NiV2Te2O10 (P-1): theory against experiment

Volume: lab: 11.92 Å³/atom (293 K, diffraction) | calculated: PBE+U 12.3 Å³/atom; r2SCAN 11.86 Å³/atom; r2SCAN+U 11.91 Å³/atom